Task: estimate the r2SCAN result for the Nb1 P2 Ta1 (11-20) surface [No. 187] (t_film = 8.3 Å).
Answer: calculated band gap 0.00 eV

Task: estimate the PBE+D3(BJ) result for a 2D sheet of Hf1 Se2 Te2 Zr1 [No. 8] (layer count 2).
Answer: calculated band gap 0.00 eV

Task: estimate the r2SCAN result for the Al1 As2 In2 Sb1 (010) surface [No. 44] (t_film = 8.7 Å).
Answer: calculated band gap 0.96 eV

Q: What does PBE give for a film with its surfaces parallel to the (001) planes of Ca1 Si1 (~10 Å thick)?
A: The calculated band gap is 0.00 eV.

In the lab, Hf1 O4 Ti1 (orthorhombic, Pbcn) shows an optical gap of 3.42 eV (film, annealed, indirect allowed transition, XPS Hf:Ti 0.38:0.62, optical absorption).
Task: estimate the AM05 result for the Hf1 O4 Ti1 (100) surface [No. 4] (t_film = 4.9 Å).
Answer: calculated band gap 2.72 eV

Q: What does PBEsol give for the (11-20) surface of WAlN2 [P3m1] (8.9 Å film)?
A: The calculated band gap is 0.00 eV.

When Al2 Ru1 (Fddd) is measured, the band gap is 0.3 eV (polycrystal, 95% dense, Arrhenius fit of resistivity above 500 K).
Q: What does PBEsol give for Al2 Ru1 [No. 164]?
A: The calculated band gap is 0.00 eV.

In experiments on bulk AlAs (cubic, F-43m), the band gap is 2.16 eV (indirect).
Q: What does HSE06+D3(BJ) give for the (110) surface of zinc-blende AlAs [F-43m] (12.2 Å film)?
A: The calculated band gap is 1.72 eV.

Experimentally, MoTe2 (P21/m) has a band gap of 0.01 eV (film, 1 layer, Arrhenius fit of resistance near charge neutrality).
Q: What does r²SCAN+D3(BJ) give for MoTe2 [P21/m]?
A: The calculated band gap is 0.00 eV.

As measured, bulk CaCl2 (Pnnm) has a band gap of 10.5 eV (single crystal, XPS and quantum yield).
Task: estimate the HSE06@PBE result for the orthorhombic CaCl2 (010) surface [No. 58] (t_film = 13.0 Å).
Answer: calculated band gap 6.71 eV

Q: What does LDA give for the Cr1 N2 Ti1 (110) surface [No. 123] (t_film = 8.3 Å)?
A: The calculated band gap is 0.00 eV.

Task: estimate the PBEsol result for a 2D sheet of Pt1 S7 Se1 Zr3.
Answer: calculated band gap 0.63 eV

Task: estimate the PBE result for the β-SnF2 (001) surface [No. 19] (t_film = 12.4 Å).
Answer: calculated band gap 3.52 eV

In the lab, bulk Bi1 Sb3 Te6 (alloy, R-3m) shows a band gap of 0.17 eV (FTIR absorption edge).
Task: estimate the RPBE+D3 result for a 2D sheet of Bi1 Sb3 Te6 [No. 6] (number of layers: 1).
Answer: calculated band gap 0.87 eV

In experiments on BN (R3m), the optical gap is 6.15 eV (film, 1 layer, 4 K, deep-UV reflectance contrast).
Task: estimate the GLLB-SC result for a 2D sheet of r-BN [No. 160] (layer count 2).
Answer: calculated band gap 7.49 eV

Q: What does PBEsol give for the Mo1 Si6 Ti2 (001) surface [No. 21] (t_film = 19.4 Å)?
A: The calculated band gap is 0.00 eV.

In experiments on bulk Pb1 S2 Sn1 (Pnma), the optical gap is 1.05 eV.
Q: What does HSEsol give for the Pb1 S2 Sn1 (11-20) surface [No. 166] (t_film = 6.3 Å)?
A: The calculated band gap is 0.00 eV.

Experiment gives GeS (Pnma) a band gap of 1.6 eV (nanostructure, 60 layers, absorption edge).
Task: estimate the GLLB-SC result for a 2D sheet of α-GeS (layer count 2).
Answer: calculated band gap 2.44 eV

Experiment gives HfO2 (P21/c) a band gap of 5.7 eV (monoclinic).
Task: estimate the r²SCAN+rVV10 result for baddeleyite-type HfO2.
Answer: calculated band gap 4.55 eV

When Ga0.5In0.5As (alloy) is measured, the band gap is 0.8 eV (polycrystal, 100 K, direct, n = 5e16 to 2.5e18 cm-3, photoconductivity).
Task: estimate the LDA result for the As2 Ga1 In1 (010) surface [No. 8] (t_film = 8.4 Å).
Answer: calculated band gap 0.85 eV

Task: estimate the HSE06 result for the Al2 N1 P1 (11-20) surface [No. 156] (t_film = 8.6 Å).
Answer: calculated band gap 1.95 eV

Task: estimate the HSEsol result for Cu1 Se2 Tl1 [No. 122].
Answer: calculated band gap 0.00 eV

Task: estimate the HSE06 result for the Ge1 O4 Si1 (100) surface [No. 65] (t_film = 12.1 Å).
Answer: calculated band gap 4.72 eV

Task: estimate the PBE result for the Hg2 S4 Se1 Zn3 (11-20) surface [No. 160] (t_film = 4.0 Å).
Answer: calculated band gap 2.50 eV

Task: estimate the LDA result for Mg1 Pb1 S1 Se1 [No. 160].
Answer: calculated band gap 0.72 eV

Q: What does PBEsol give for the (100) surface of BiVO4 [P4/nbm] (8.4 Å film)?
A: The calculated band gap is 1.36 eV.

In the lab, bulk Al2O3 (θ, C2/m) shows a band gap of 7.4 eV.
Task: estimate the LDA result for the θ-Al2O3 (100) surface (t_film = 11.6 Å).
Answer: calculated band gap 4.27 eV

Experiment gives GaN (F-43m) a band gap of 3.27 eV (sphalerite).
Task: estimate the PBE0 result for zinc-blende GaN [F-43m].
Answer: calculated band gap 3.77 eV

Task: estimate the PBEsol result for the (001) surface of TiMoAl4 [C2/m] (12.1 Å film).
Answer: calculated band gap 0.00 eV

Q: What does PBE+D3(BJ) give for Pt1 S1 Se3 V1 [No. 6]?
A: The calculated band gap is 0.00 eV.

Task: estimate the HSE06@PBE result for the (010) surface of Pb2SnSe2Te [Imm2] (12.4 Å film).
Answer: calculated band gap 0.96 eV

Q: What does HSE06 give for the Ge2 Se1 Sn1 Te2 (11-20) surface [No. 156] (t_film = 6.2 Å)?
A: The calculated band gap is 0.61 eV.